Simulation summary

- AlGa2N3 [Imm2], +1% biaxial strain in the (001) plane: DFT-HSE06 calculated band gap Eg 3.73 eV; vs observed: AlGa2N3 (alloy, P63mc): band gap = 4.09 eV (film, photoluminescence peak)
- Os7Re [P-6m2]: PET-OMAD-S (machine-learned potential) Voigt–Reuss–Hill shear modulus 225.1 GPa, modulus of elasticity (Hill average) 562.9 GPa, maximum zone-centre phonon frequency ω_max of the modelled cell 215.9 cm^-1, alloy formation energy referenced to the P63/mmc phases of rhenium and osmium -29.81 meV/atom, Hill-averaged Poisson ratio 0.250, longitudinal sound velocity vl (polycrystalline) 5.470 km/s
- NbWTi2C4 [P4mm]: DFT-PBEsol DOS near EF (about ±0.2 eV) 0.351 states/eV per atom, Voigt–Reuss–Hill shear modulus 210.6 GPa, modulus of elasticity (Hill average) 515.1 GPa, second-order elastic constant C11 577.5 GPa, second-order elastic constant C12 224.9 GPa, second-order elastic constant C13 126.5 GPa
- CoHf2 [I4/mcm]: PET-OMat-S (machine-learned potential) lowest optical-branch frequency at the BZ center (negative for an imaginary mode) 77.67 cm^-1
- In4Al2AsP5 [P3m1]: DFT-HSE06 mean atomic volume 24.3 Å^3/atom
- GaSrB2S2O4 [P-1]: DFT-PBEsol isotropic aggregate VS 3.308 km/s, Debye temperature ΘD from the average sound velocity 460.4 K
- In2SSe2 [R-3m]: optB86b-vdW (remark: without LO-TO splitting) maximum zone-center phonon frequency (no LO-TO splitting) 214 cm^-1
- MgInF3 [Pm-3m]: DD-r2SCANH calculated band gap Eg 4.81 eV
- NiAs-type MgSe: DFT (LDA) incompressibility 69 GPa; vs observed: MgSe (Fm-3m): bulk modulus = 62.8 GPa (powder, energy-dispersive X-ray diffraction under pressure)
- GaPSiSe [P3m1]: rev-vdW-DF2 incompressibility 35 GPa
- ZnLiKS2 [I-4m2]: PET-MAD-S 1.6 (machine-learned potential) ΔEf -1.35 eV/atom
- ZrCu2Na2Te4 [C2/m]: BEEF-vdW mean atomic volume 26.4 Å^3/atom
- Ag3CrSe4 [P-43m]: DFT (LDA) DOS near EF (about ±0.2 eV) 0.869 states/eV per atom, maximum local spin moment 0.000 μB
- AlGa2Ni2 [P-3m1], +1% biaxial strain in the (0001) plane: DFT-PBEsol (remark: doubtful) strain energy 2.633 meV/atom
- AlGa3Sb3N [Pmm2]: DFT-HSE06 DOS near EF (about ±0.4 eV) 0.090 states/eV per atom
- Cd2Si3GeO10 [P-1]: MACE-MPA-0 (machine-learned potential) (remark: without LO-TO splitting) maximum zone-center phonon frequency (no LO-TO splitting) 949 cm^-1
- BeLi2S2 [Ibam]: DFT-r2SCAN low-frequency dielectric constant 19.8
- ScHfZr2 [P4/mmm]: PBEsol+SOC DOS near EF (about ±0.2 eV) 1.405 states/eV per atom, average Fermi velocity 3.405 10⁵ m/s
- Zn2MgSbAs [C2/m]: DFT-r2SCAN (remark: doubtful: it includes the strain energy of another functional's geometry) ΔEf -0.29 eV/atom
- wurtzite-stannite Cu2MgSiS4, -1.2% biaxial strain in the (010) plane: DFT-PBEsol low-frequency dielectric constant 8.9
- AuAsTe4 [C2/m], at 1.5 GPa: PET-OMat-S (machine-learned potential) mean atomic volume 26.7 Å^3/atom
- NaAu3ZrTe4 [P-43m]: DFT-HSE06 (remark: doubtful: it includes the strain energy of another functional's geometry) ΔEf -0.60 eV/atom
- LuNa3Br6 [R3], on the lattice of Na3LuCl6: PET-MAD-S 1.6+D3(BJ) (machine-learned potential) lowest optical-branch frequency at the BZ center (negative for an imaginary mode) 56.66 cm^-1
- GaHg2LiTe4 [I-42m]: revM06 calculated band gap Eg 2.55 eV
- ordered Al0.5In0.5N [Pmn2_1]: DFT-HSE06 calculated band gap Eg 2.21 eV; vs observed: Al0.5In0.5N (alloy, wurtzite, P63mc): optical gap = 2.56 eV (film, sputtered on sapphire, degenerate n-type 10^20-10^21 cm-3, Burstein-Moss shifted)
- AgKO2 [Pmmm]: DFT (LDA) mean atomic volume 14.6 Å^3/atom
- InKRb2I2Br2 [P2/m]: DFT-HSE06 calculated band gap Eg 3.73 eV
- ordered Cd0.625Hg0.375S [P3m1], -3% biaxial strain in the (0001) plane, other dimensions held: DFT-HSE06 calculated minimum direct band gap 1.296 eV, strain energy 20.71 meV/atom, average of the two in-plane principal stresses (tension taken as positive) -4.553 GPa
- SnNiCu [P4_2/mmc]: DFT-r2SCAN mean atomic volume 16.1 Å^3/atom
- CrGe4 [Im-3m]: DFT-PBEsol DOS near EF (about ±0.2 eV) 0.639 states/eV per atom, spin polarisation of the electronic states near the Fermi level 23.62 %, Voigt–Reuss–Hill shear modulus 50.91 GPa, modulus of elasticity (Hill average) 129.2 GPa, second-order elastic constant C11 137.9 GPa, second-order elastic constant C12 70.80 GPa
- WMnF6 [R-3]: PET-OMat-S (machine-learned potential) second-order elastic constant C44 17.40 GPa, Hill-averaged Poisson ratio 0.119, longitudinal sound velocity vl (polycrystalline) 2.643 km/s, isotropic aggregate VS 1.738 km/s, Debye temperature ΘD from the average sound velocity 221.8 K
- V2IrRh5 [I4/mmm]: PET-OMAD-S (machine-learned potential) ΔEf -0.42 eV/atom